Simulation summary

C7H8O2Te (P-1), -0.75% uniaxial strain along [010] | HSEsol | calculated energy gap 2.94 eV
CoNi9Pt2 (P-3m1), +1% biaxial strain in the (0001) plane | HSE06 | calculated energy gap 0.00 eV
BrH3Pb2 (P-3m1) | EV93 (remark: doubtful: the gap is so narrow that the bands may be crossed or inverted) | calculated energy gap 0.10 eV
Ga4SbAs3 (Pm) | M11-L | calculated energy gap 0.17 eV [measured: GaAs0.75Sb0.25 (alloy, F-43m): band gap = 1.08 eV (film, 300 K, photoemission)]
Hf2ZrO (Cc), +0.5% biaxial strain in the (001) plane | v2-sregTM | calculated energy gap 0.00 eV
Ba2Lu2O5 (C2/m) | HSE06 | calculated energy gap 4.72 eV
FeIrSi2Y (I-4m2), +2% biaxial strain in the (001) plane | r2SCAN | calculated energy gap 0.00 eV
Ga2SSb2Se5 (Cm), +0.75% uniaxial strain along [001] | HSE06+D3 | calculated energy gap 0.85 eV
Se2SnZn (P3m1) | LDA (VWN) | calculated energy gap 0.15 eV
wurtzite ZnTe (P63mc), -1% uniaxial strain along [11-20] | HSE06 | calculated energy gap 2.15 eV [measured: ZnTe (P63mc): band gap = 2.3 eV (nanostructure, micro-photoluminescence of single nanowires at room temperature)]
Al5Pd2Pt (I4/mmm), on the lattice of Al5PtNi2 | HSE06 | calculated energy gap 0.00 eV
Hg2P4SiSn (Fmm2) | HSE06 | calculated energy gap 0.56 eV
Ca2GaNi3 (R-3m) | HSE06 | calculated energy gap 0.00 eV
SnTaTe6Zr (Cm) | HSEsol | calculated energy gap 0.00 eV
Pb2Po2S3Sb2 (P-3m1) | HSE06 | calculated energy gap 0.41 eV
Ti2VReS8 (Imm2) | TASK | calculated energy gap 0.00 eV